rutile-type silicon(IV) oxide was studied in HSE06, where its theoretical band gap equals 7.55 eV. When it is measured, the optical gap is 8.75 eV (single crystal, 290 K, optical absorption threshold). Within HSE06, In6AsN5 (P31m) is found to have a theoretical smallest valence-to-conduction band gap at the same k-point of 0.434 eV and a harmonic mean of the directional hole effective masses of 0.149 m0. Pb3CdSe4 (P4/mmm) (-4.5% uniaxial strain along [110], other dimensions held) was studied in GFN1-xTB (tight binding), where its elastic strain energy equals 40.19 meV per atom and its longitudinal stress in uniaxial tension (+) or compression (−) equals -11.86 GPa. Within PBEsol, Fe2AuNi4 (Imm2) is found to have an atomic volume of 11.7 Å3/atom. Within vdW-DF2, Zn2Pb3SnS6 (P3m1) (remark: doubtful: this method may have relaxed the cell to another structure than the given one) is found to have a theoretical smallest valence-to-conduction band gap at the same k-point of 0.562 eV. WSiO4 (Pmm2) (Pmm2 order with 40% unlike pairs) was studied in LAK (remark: doubtful: it includes the strain energy of another functional's geometry), where its configurational energy (I41md ordering taken as zero) equals -18.20 meV per atom. Within r2SCAN, MnFeRhGe (F-43m) ((111) in-plane biaxial strain of -0.8%) is found to have a density of states within about 0.2 eV of the Fermi energy of 0.634 states/eV per atom, an avg. Fermi velocity v_F of 2.092 10⁵ m/s, a degree of spin polarisation around E_F of 66.54 %, a maximum spin magnetic moment on a single atom of 3.346 μB, an orbital contribution to the magnetic moment of the most magnetic element of 0.026 μB and an elastic strain energy of 1.965 meV per atom. neptunium(IV) bromide (I41/amd) ((100) in-plane biaxial strain of +2.25%) was studied in PBEsol+U, where its maximum spin magnetic moment on a single atom equals 3.270 μB. Within r2SCAN+rVV10, Ti2ZnBr4 (C2/m) (remark: doubtful: the gap is so narrow that the bands may be inverted) is found to have an average electron effective mass of 1.35 m0. Within LAK, ZrHfSe2Te2 (P2/m) is found to have a theoretical band gap of 0.00 eV. Within SevenNet-l3i5+D3(BJ) (machine-learned potential), In2PbZrO6 (R3) is found to have an elastic stiffness constant C44 of 39.78 GPa, a Poisson's ratio (Voigt–Reuss–Hill average) of 0.347, an aggregate compressional wave velocity V_P of 5.007 km/s, a polycrystalline transverse sound velocity of 2.424 km/s and a Θ_D (elastic) of 335.9 K. CrTiSiC3 (P3m1) was studied in r2SCAN, where its E_form equals -0.02 eV atom⁻¹.